{"compound": "Nb2MoZn", "space_group": "P4/mmm", "system": "-1.5% uniaxial strain along [110]", "method": "BEEF-vdW", "average DOS within approximately ±0.2 eV of the Fermi level [states/eV per atom]": 0.510, "strain energy per atom [meV per atom]": 2.401, "applied uniaxial stress (σ > 0 for tension) [GPa]": -3.039}
{"compound": "MgHgS2", "space_group": "P-4m2", "system": "-3% uniaxial strain along [100]", "method": "revM06", "calculated bandgap energy [eV]": 3.51}
{"compound": "Pt₂CuZn₅", "space_group": "No. 139", "method": "r2SCAN", "density [g/cm3]": 11.83, "mean nearest-neighbour distance [Å]": 2.672, "a-axis lattice constant [Å]": 5.429, "c lattice constant [Å]": 7.434, "mean distance between the platinum site and the 12 closest atoms [Å]": 2.686}
{"compound": "Li₆YLuAs₄", "space_group": "No. 12", "method": "WC", "enthalpy of mixing ΔH_mix from the P3̄m1 end members Li₃YAs₂ and Li₃LuAs₂ [meV per atom]": 0.852}
{"compound": "PtRhCuAl", "space_group": "P42/mmc", "method": "optB88-vdW", "average DOS within approximately ±0.2 eV of the Fermi level [states/eV per atom]": 0.500}
{"compound": "LiSrSb", "space_group": "No. 129", "method": "r2SCAN", "remark": "doubtful", "me* [m0]": 0.21}
{"compound": "PbB₂SnO₆", "space_group": "No. 148", "system": "+3% uniaxial strain along [0001]", "method": "optPBE-vdW", "cell volume per atom [Å3/atom]": 12.7}
{"compound": "rock-salt GaTe", "method": "optB88-vdW", "cell volume per atom [Å3/atom]": 26.1, "lab value": "GaTe (C2/m): volume = 29.94 Å³/atom (diffraction)"}
{"compound": "BaZrSb2O8", "space_group": "P-3m1", "method": "r2SCAN+D3(BJ)-ATM", "cell volume per atom [Å3/atom]": 17.8}
{"compound": "ordered Cd₀.₂₅Zn₀.₇₅Se", "space_group": "No. 115", "system": "+1.5% biaxial strain in the (110) plane, other dimensions held", "method": "Stillinger-Weber (force field)", "remark": "without LO-TO splitting", "highest Γ-point phonon frequency [cm⁻¹]": 320}
{"compound": "PdAlSn", "space_group": "No. 216", "method": "rev-vdW-DF2", "ΔEf [eV/atom]": -0.49}
{"compound": "Ca₂SnF₈", "space_group": "No. 12", "method": "DD-RSH-CAM", "calculated direct gap Eg,dir [eV]": 11.41}